DFT results

Compound; Symmetry; Case; Method; Result; lab value
CeB6; Pm-3m; -; DFT (r2SCAN); lowest optical phonon at the zone centre (negative if imaginary) 180.7 cm⁻¹; -
GaPSe4; I-4; -1.2% biaxial strain in the (001) plane; DFT-PBE; "lowest optical phonon at the zone centre (negative if imaginary) 49.73 cm⁻¹; mean electronic relative permittivity 7.130; long-wavelength refractive index (mean over directions) 2.670"; -
Al6WNb; P4/mmm; under 16 GPa pressure; PET-OMat-S (machine-learned potential); lowest optical phonon at the zone centre (negative if imaginary) 137.5 cm⁻¹; -
Sc2LuAlO6; R3; -; DFT (r2SCAN); lowest optical phonon at the zone centre (negative if imaginary) 160.6 cm⁻¹; -
PbGeCO; P3m1; -; rev-vdW-DF2; lowest optical phonon at the zone centre (negative if imaginary) 33.56 cm⁻¹; -
ordered Cs0.5Rb0.5I; P4/mmm; -; PBE+D3(BJ); lowest optical phonon at the zone centre (negative if imaginary) 36.16 cm⁻¹; -
TiZrBa2O6; Fm-3m; -; MACE-MPA-0 (machine-learned potential); lowest optical phonon at the zone centre (negative if imaginary) 59.30 cm⁻¹; -
GeBiSbTe4; -; atomically thin sheet; DFT-PBEsol; lowest optical phonon at the zone centre (negative if imaginary) 32.27 cm⁻¹; -
MoW2Si6; C222; biaxially strained by -3.6% in the (010) plane; DFT (LDA); lowest optical phonon at the zone centre (negative if imaginary) 161.6 cm⁻¹; -
NaK3Se2O6; P-3; -; SevenNet-0 (machine-learned potential); lowest optical phonon at the zone centre (negative if imaginary) 23.88 cm⁻¹; -
TiScN2; P4/mmm; under 5 GPa pressure; PET-OMat-S (machine-learned potential); lowest optical phonon at the zone centre (negative if imaginary) 279.7 cm⁻¹; -
ThO2; Pnma; -; DFT-PBEsol; "lowest optical phonon at the zone centre (negative if imaginary) 60.17 cm⁻¹; mean electronic relative permittivity 5.500; long-wavelength refractive index (mean over directions) 2.345"; ThO2 (Fm-3m): electronic permittivity = 4.7 (295 K, infrared ellipsometry), refractive index = 2.2 (visible spectrum)